First-principles data

Task: estimate the DFT-HSE06 result for Ba$_{2}$Cl$_{2}$O [Ibam, orthorhombic].
Answer: calculated smallest direct band-gap energy E$_{g}$,dir 4.69 eV

Task: estimate the DFT-HSE06 result for boehmite (aluminum oxyhydroxide) [Cmc2$_{1}$, orthorhombic].
Answer: calculated electronic band gap 7.27 eV

Q: What does DFT-PBE give for O$_{7}$Si$_{2}$V$_{2}$ [C2/m, monoclinic]?
A: The net magnetic moment μ is 0.36 μB/atom.

Task: estimate the DFT-HSE06 result for BeF$_{3}$Tl [Pnma, orthorhombic].
Answer: calculated smallest direct band-gap energy E$_{g}$,dir 5.69 eV

Q: What does DFT-r2SCAN give for As$_{2}$CaPd$_{2}$ [I4/mmm, tetragonal]?
A: The cell volume per atom is 18.9 Å^3/atom.

Q: What does spin-polarised G0W0@HSE06 give for Mn$_{3}$O$_{8}$Pd [R-3m, rhombohedral]?
A: The HSE06+G0W0 offset of the lowest empty d level above the conduction band minimum is 0.00 eV.

Task: estimate the r2SCAN+U result for Li5Fe4O9 [C2/m].
Answer: ΔE$_{f}$ -1.83 eV/atom

Q: What does r2SCAN+rVV10 give for cubic perovskite KO$_{3}$Os?
A: The cell volume per atom is 11.7 Å^3/atom.

Task: estimate the DFT-PBE result for KNi$_{2}$P$_{2}$ [I4/mmm, tetragonal].
Answer: ΔE$_{f}$ -0.52 eV/atom

Task: estimate the r2SCAN+U result for FePO4 [Cc].
Answer: cell volume per atom 16.8 Å^3/atom
As measured, FePO4 (P3121) has a volume of 13.73 Å³/atom (diffraction).

Task: estimate the r2SCAN+U result for Cl$_{6}$Na$_{2}$W [P2$_{1}$/c, monoclinic].
Answer: calculated electronic band gap 1.82 eV

Task: estimate the r2SCAN+rVV10 result for CuGa2O4 [I41/amd].
Answer: modulus of rigidity 74 GPa and tensile modulus 197 GPa

Q: What does r2SCAN+rVV10 give for AgScSe$_{4}$Ti [Imma, orthorhombic]?
A: The net magnetic moment μ is 0.00 μB/atom.

Q: What does r2SCAN+rVV10 give for Br$_{6}$Cs$_{2}$Nb [I4/mmm, tetragonal]?
A: The crystal density is 4.54 g/cm3, the energy above the convex hull of competing phases is -51 meV per atom and the cohesive energy is 3.51 eV/atom.

Task: estimate the DFT-HSE06 result for LiTe$_{2}$Y [R-3m, rhombohedral].
Answer: calculated electronic band gap 1.60 eV

Q: What does DFT-r2SCAN give for Co$_{3}$MoSiTa [R3m, rhombohedral]?
A: The crystal density is 10.84 g/cm3, the cohesive energy is 5.70 eV/atom and the electronic DOS g(E$_{F}$) is 0.927 per eV per atom.

Task: estimate the DFT-PBE result for S$_{10}$Ti$_{9}$ [P-6m2, hexagonal].
Answer: net magnetic moment μ 0.07 μB/atom

Task: estimate the DFT-HSE06 result for NaYBe2F8 [I-4m2].
Answer: cell volume per atom 11.7 Å^3/atom

Q: What does DFT-r2SCAN give for HgIr$_{2}$LiTe$_{4}$ [P-3m1, trigonal]?
A: The bulk modulus B$_{0}$ is 41 GPa.

Task: estimate the r2SCAN+rVV10 result for boron carbide [Cm, monoclinic].
Answer: cell volume per atom 7.2 Å^3/atom

Q: What does r2SCAN+U give for NiMn2TeO6 [P21/c]?
A: The net magnetic moment μ is 0.00 μB/atom.

Task: estimate the r2SCAN+rVV10 result for thorium tetrachloride [I422, tetragonal].
Answer: cell volume per atom 25.1 Å^3/atom
As measured, ThCl4 (I41/amd) has a volume of 26.98 Å³/atom (diffraction).

Task: estimate the r2SCAN+U+rVV10 result for AlCrF$_{5}$ [C2/c, monoclinic].
Answer: crystal density 3.53 g/cm3 and energy above the convex hull of competing phases 19 meV per atom

Task: estimate the vdW-DF-cx result for SnAs2S [Pmn21].
Answer: ΔE$_{f}$ -0.24 eV/atom